Simulation summary

According to OFR2, W₄VZr (space group F4̄3m) (in the ZrNbW₄ lattice) has a computed electronic band gap of 0.00 eV.
According to N12-SX, Cu2CrS4 (space group P-42m) has a computed electronic band gap of 1.20 eV.
At the DFT-r2SCAN level, FeB-type HfSi ((100) plane strained biaxially by +0.5%) shows a computed electronic band gap of 0.00 eV.
At the DFT (LDA) level, CsCl-type AlRu ((110) plane strained biaxially by +1%) shows a computed electronic band gap of 0.00 eV. Measurements on unstrained AlRu (Pm-3m) find a band gap of 0 eV (metallic, no gap).
According to DFT-HSE06, KZrAsO5 (space group C2/c) has a computed electronic band gap of 5.00 eV.
According to DFT-HSE06, Cu2GaBSe4 (space group I-4) has a computed electronic band gap of 2.12 eV.
At the revPBE0 level, CdAsS₂Br (space group C2/m) shows a computed electronic band gap of 2.46 eV.
According to DFT-HSE06, ScInSb2S6 (space group R3m) (+3% biaxial strain in the (0001) plane) has a computed electronic band gap of 1.08 eV.